Computed values

When the (110) surface of Au2P3 (space group C2/m) (ending in half a plane of Au over Au and P) is calculated with r2SCAN, the surface energy is 0.9 J/m2. When a vacancy on the O sublattice paired with a Mg-for-Hf substitution in monoclinic HfZrO<sub>4</sub> (space group Pc, monoclinic) (an ordered alloy) is calculated with PBE0, the transition level above valence band (0/-1) is 4.82 eV, the transition level above valence band (-1/-2) is 4.92 eV and the transition level above valence band (-2/-4) is 5.87 eV. We ran r2SCAN on the (100) tetragonal Zr<sub>8</sub>Pd<sub>3</sub>Zn surface (space group P4/mmm, tetragonal) (top layer a half layer of Zr<sub>4</sub>Pd<sub>2</sub>, then Zr<sub>4</sub>PdZn) and found that its surface energy is 2.0 J/m2. When F on O's site in Ag6W3O8(TeO3)4 (space group C2/c) (site 8f at 0.08 0.12 0.95) is calculated with r2SCAN with HSE06 band edges, the transition level above valence band (+1/-1) is 2.57 eV and the transition level below conduction band (+1/-1) is 1.32 eV. We ran HSE06 on a vacancy on the W sublattice paired with an O-for-S substitution in 2H-WS<sub>2</sub> and found that its binding energy (positive if they attract) (Fermi level at the valence band's top) is 0.43 eV, its binding energy (positive if they attract) (Fermi level at mid-gap) is 0.52 eV and its binding energy (positive if they attract) (between neutral defects) is 0.43 eV. We ran r2SCAN on the (0001) trigonal AgIrSbO<sub>6</sub> surface (space group P-31c, trigonal) (top layer a half layer of Ag, then 3 O) and found that its outer atoms move out from slab middle (Ag) is -0.44 Å. We ran r2SCAN on interstitial As diffusion in cuprite Cu<sub>2</sub>O (q=-1) (remark: The lowest form's or the saddle's largest moves, in the smaller cell and then in HSE06, add up to over 0.8 Å, so HSE06's value is less sure; this method missed its lab check) and found that its migration barrier (in all three dimensions) is 0.75 eV. We ran HSE06 on O vacancy in V2O3(SeO3)2 (space group P21/c) (site 4e at 0.06 0.54 0.84) (remark: further charges may be stable) and found that its transition level above valence band (+2/0) is 2.14 eV and its transition level below conduction band (+2/0) is 1.17 eV. When a Sn-on-S antisite defect in orthorhombic Sr<sub>2</sub>SnS<sub>4</sub> (space group Ama2, orthorhombic) (site 8c at 0.05 0.27 0.16) is calculated with DD-RSH-CAM (remark: further charges may be stable), the transition level above valence band (0/-1) is 2.93 eV, the transition level below conduction band (0/-1) is 1.39 eV, the transition level above valence band (-1/-2) is 3.60 eV and the transition level below conduction band (-1/-2) is 0.72 eV. We ran HSE06 on a C-for-N substitution in tetragonal SrMg<sub>3</sub>SiN<sub>4</sub> (space group I4<sub>1</sub>/a, tetragonal) (site 16f at 0.05 0.08 0.2) and found that its transition level above valence band (+1/0) is 0.83 eV, its transition level below conduction band (+1/0) is 2.93 eV, its transition level above valence band (0/-1) is 1.47 eV and its transition level below conduction band (0/-1) is 2.29 eV. When the (11-20) surface of Ba3Cr2WO9 (space group P63/mmc) (ending in 2 O over O, from the bulk band edges) is calculated with HSE06, the ionization energy is 6.2 eV. We ran r2SCAN with HSE06 band edges on Mg on Cu's site in CuHg2AlS4 (space group I-4) and found that its transition level above valence band (+1/0) is 1.33 eV and its transition level below conduction band (+1/0) is 0.01 eV. We ran HSE06 on a Be-for-Zr substitution in orthorhombic ZrO<sub>2</sub> (space group Pca2<sub>1</sub>, orthorhombic) and found that its transition level above valence band (0/-2) is 1.60 eV and its transition level below conduction band (0/-2) is 3.90 eV. When a F-for-O substitution in orthorhombic Sc<sub>2</sub>Mo<sub>3</sub>O<sub>12</sub> (site 8d at 0.17 0.36 0.2) is calculated with r2SCAN with HSE06 band edges (remark: further charges may be stable), the emission width at 300 K (hole capture at charge 0) is 0.78 eV. When interstitial Ta diffusion in tetragonal SnO (space group P4/nmm, tetragonal) (q=+2, unpaired electrons: 1) is calculated with HSE06 (remark: r2SCAN's barrier changed by +0.33 eV from the smaller supercell to the larger, so it may not be converged in the cell's size; In r2SCAN a form with the displaced host atom further from the guest, or the host further rearranged, lies up to 0.5 eV below the lowest compact form), the migration barrier (within the (0 0 1) plane) is 1.86 eV. When a Ba interstitial in triclinic Ba<sub>3</sub>Nb<sub>2</sub>O<sub>2</sub>(PO<sub>4</sub>)<sub>4</sub> (space group P-1, triclinic) is calculated with r2SCAN with HSE06 band edges (remark: further charges may be stable), the emission width at 300 K (hole capture at charge +1) is 0.64 eV. We ran HSE06 on the (001) monoclinic GaAlO<sub>3</sub> surface (space group C2/m, monoclinic) (top layer O, then Al, from the bulk band edges) and found that its ionization energy is 9.3 eV. We ran r2SCAN on the (111) Heusler Pd<sub>2</sub>TiSn surface (space group Fm-3m, cubic) (top layer Ti, then Pd and, on the other side, top layer Pd, then Sn) and found that its mean surface energy is 1.48 J/m² and its mean tensile surface stress averaged over directions is 1.3 N/m. We ran r2SCAN with HSE06 band edges on a K-for-Ba substitution in rhombohedral BaSb<sub>2</sub>B<sub>2</sub>O<sub>7</sub> (space group R32, rhombohedral) (in the growth that favours it most) (remark: further charges may be stable) and found that its formation energy with Fermi level at valence band top (charge 0) is 2.62 eV and its formation energy with Fermi level at valence band top (charge -1) is 3.14 eV. We ran r2SCAN+rVV10 on TlI-type SnS and found that its volume is 24 Å³/atom. When SnS (Pnma) is measured, the volume is 24.31 Å³/atom (diffraction). We ran r2SCAN+U on the (31-1) monoclinic Ca<sub>2</sub>Mn<sub>3</sub>O<sub>8</sub> surface (space group C2/m, monoclinic) (top layer 2 O, then Mn) and found that its moment within spheres of topmost atoms (Mn) is 2.50 μB. We ran HSE06 on a Ca-for-Ga substitution paired with a C-for-N substitution in GaN (remark: C_N–Ca_Ga(+4) may not be converged; the host may rearrange around C_N(+3)) and found that its binding energy (positive if they attract) (Fermi level at the valence band's top) is 3.54 eV. When the (010) orthorhombic Sr<sub>2</sub>MnSb<sub>2</sub> surface (space group Pnma, orthorhombic) (top layer Sr<sub>2</sub>MnSb<sub>2</sub>, then SrSb, from the bulk band edges) is calculated with r2SCAN+rVV10, the electron affinity is 3.1 eV. When the (100) surface of Sr2TiMoO6 (space group C2/m) (ending in 2 O over Sr2TiMoO2, from the bulk band edges) is calculated with HSE06, the ionization energy is 4.8 eV.